{"compound": "Al₇Ir₅", "space_group": "#156", "method": "DFT (r2SCAN)", "DOS near E_F (about ±0.4 eV) [states/eV per atom]": 0.470}
{"compound": "Co₉Zr₂Hf", "space_group": "#166", "method": "DFT (r2SCAN)", "DOS near E_F (about ±0.4 eV) [states/eV per atom]": 1.390}
{"compound": "NiCo₆Ti₅", "space_group": "#71", "system": "at 4.5 GPa", "method": "DFT (r2SCAN)", "DOS near E_F (about ±0.4 eV) [states/eV per atom]": 0.720}
{"compound": "W₃VSe₆Te₂", "space_group": "#187", "method": "r²SCAN+D3(BJ)", "remark": "doubtful: the average over energy may be far from the value at the Fermi level itself, and can even change the other way", "DOS near E_F (about ±0.4 eV) [states/eV per atom]": 0.124}
{"compound": "Hf3GeC2", "space_group": "P63/mmc", "method": "BEEF-vdW", "DOS near E_F (about ±0.4 eV) [states/eV per atom]": 0.268}
{"compound": "WAlSe4", "space_group": "Pmmm", "method": "vdW-DF2", "DOS near E_F (about ±0.4 eV) [states/eV per atom]": 0.587}
{"compound": "ordered Zr₅Cu₂In₀.₅Ga₀.₅", "space_group": "#65", "system": "at 15 GPa", "method": "DFT-PBEsol", "DOS near E_F (about ±0.4 eV) [states/eV per atom]": 0.734}
{"compound": "Mg6RhPt5", "space_group": "Cmmm", "system": "-1.5% uniaxial strain along [010]", "method": "DFT (r2SCAN)", "DOS near E_F (about ±0.4 eV) [states/eV per atom]": 0.241, "strain-induced change in total energy [meV per atom]": 1.025, "uniaxial stress (tension positive) [GPa]": -1.291}
{"compound": "MoNb₂S₈", "space_group": "#12", "method": "DFT (r2SCAN)", "DOS near E_F (about ±0.4 eV) [states/eV per atom]": 0.499}
{"compound": "Pt₄HfTe₁₀", "space_group": "#12", "system": "at 3 GPa", "method": "v2-sregTM", "DOS near E_F (about ±0.4 eV) [states/eV per atom]": 0.365}
{"compound": "CoGaGe", "space_group": "Pnma", "system": "-1.5% biaxial strain in the (001) plane", "method": "vdW-DF-cx", "DOS near E_F (about ±0.4 eV) [states/eV per atom]": 0.590}
{"compound": "PtPdHf₁₀", "space_group": "#12", "system": "on the lattice of Ti10PdPt", "method": "r²SCAN+SOC", "DOS near E_F (about ±0.4 eV) [states/eV per atom]": 0.786}
{"compound": "NbSe₂", "space_group": "#194", "system": "-1.5% uniaxial strain along [1-100]", "method": "MVS", "DOS near E_F (about ±0.4 eV) [states/eV per atom]": 0.588}
{"compound": "Mn2Au5Si", "space_group": "Pbam", "method": "optB86b-vdW", "DOS near E_F (about ±0.4 eV) [states/eV per atom]": 0.556, "degree of spin polarisation around E_F [%]": -42.93, "largest atomic spin magnetic moment [μ_B]": 3.922}
{"compound": "Au₂U", "space_group": "#65", "system": "+2% biaxial strain in the (001) plane", "method": "DFT-PBEsol", "DOS near E_F (about ±0.4 eV) [states/eV per atom]": 1.560, "average in-plane stress (tensile positive) [GPa]": 5.652}
{"compound": "Pt₅Mn₃", "space_group": "#10", "system": "+1% biaxial strain in the (001) plane, other dimensions held", "method": "DFT-PBEsol", "DOS near E_F (about ±0.4 eV) [states/eV per atom]": 0.682, "largest atomic spin magnetic moment [μ_B]": 3.672, "strain-induced change in total energy [meV per atom]": 4.241, "average in-plane stress (tensile positive) [GPa]": 4.658}
{"compound": "AlW₂Nb", "space_group": "#123", "system": "P4/mmm order with 33% unlike pairs", "method": "TM", "DOS near E_F (about ±0.4 eV) [states/eV per atom]": 0.702}
{"compound": "TaVPt2", "space_group": "P4/mmm", "method": "DFT (r2SCAN)", "DOS near E_F (about ±0.4 eV) [states/eV per atom]": 0.699}
{"compound": "PtRu₅CoTa₅", "space_group": "#44", "method": "DFT-PBEsol", "DOS near E_F (about ±0.4 eV) [states/eV per atom]": 0.782}
{"compound": "Ta₅MgO₁₂", "space_group": "#5", "method": "SOGGA", "DOS near E_F (about ±0.4 eV) [states/eV per atom]": 0.176}
{"compound": "Li9Mg2GeO3", "space_group": "P-3m1", "method": "hybrid DFT (HSE06)", "DOS near E_F (about ±0.4 eV) [states/eV per atom]": 0.130}
{"compound": "CrNb₃Hf₂N₆", "space_group": "#156", "method": "DFT (r2SCAN)", "DOS near E_F (about ±0.4 eV) [states/eV per atom]": 0.381, "degree of spin polarisation around E_F [%]": -0.74, "largest atomic spin magnetic moment [μ_B]": 2.510}
{"compound": "Cr2MoMnO8", "space_group": "Cm", "method": "DFT (r2SCAN)", "DOS near E_F (about ±0.4 eV) [states/eV per atom]": 0.298, "degree of spin polarisation around E_F [%]": 71.01, "largest atomic spin magnetic moment [μ_B]": 3.142}
{"compound": "AuFe", "space_group": "#166", "system": "spins alternating (10-11) planes", "method": "DFT-PBEsol", "DOS near E_F (about ±0.4 eV) [states/eV per atom]": 1.223, "largest atomic spin magnetic moment [μ_B]": 2.745, "energy relative to the ferromagnetically initialized state [meV per Fe atom]": 138.5, "observed": "AuFe (P4/mmm): ordered moment 2.5 μB (film, for Fe)"}
{"compound": "Y3Si", "space_group": "Pm-3m", "method": "DFT (r2SCAN)", "DOS near E_F (about ±0.4 eV) [states/eV per atom]": 1.145}
{"compound": "Hf3TiRh4Si4", "space_group": "Cm", "method": "HSE12", "DOS near E_F (about ±0.4 eV) [states/eV per atom]": 0.450}
{"compound": "BiGa₂Ag₃Se₆", "space_group": "#12", "system": "on the lattice of Ag3InGa2Se6", "method": "vdW-DF", "DOS near E_F (about ±0.4 eV) [states/eV per atom]": 0.124}
{"compound": "Ti₂TaHfO₈", "space_group": "#12", "system": "+4.5% biaxial strain in the (001) plane, other dimensions held", "method": "DFT-PBEsol", "DOS near E_F (about ±0.4 eV) [states/eV per atom]": 0.496, "degree of spin polarisation around E_F [%]": 59.77, "largest atomic spin magnetic moment [μ_B]": 0.417, "strain-induced change in total energy [meV per atom]": 67.85, "average in-plane stress (tensile positive) [GPa]": 20.02}
{"compound": "SbTeSe₄", "space_group": "#5", "method": "DFT (LDA)", "DOS near E_F (about ±0.4 eV) [states/eV per atom]": 0.358}
{"compound": "AlIr₆Cd₅", "space_group": "#71", "method": "DFT-PBEsol", "DOS near E_F (about ±0.4 eV) [states/eV per atom]": 0.847, "VRH shear modulus G [GPa]": 62.95, "VRH Young's modulus [GPa]": 170.1, "Hill-averaged Poisson ratio": 0.351, "longitudinal wave speed c_L in a polycrystal [km s⁻¹]": 4.235, "transverse elastic wave velocity in the polycrystal [km s⁻¹]": 2.029}
{"compound": "ordered TaWS₃.₅Te₀.₅", "space_group": "#156", "method": "DFT (r2SCAN)", "DOS near E_F (about ±0.4 eV) [states/eV per atom]": 0.343}
{"compound": "Ni3Au6Sn2Bi", "space_group": "P3m1", "method": "HSE03", "DOS near E_F (about ±0.4 eV) [states/eV per atom]": 0.391}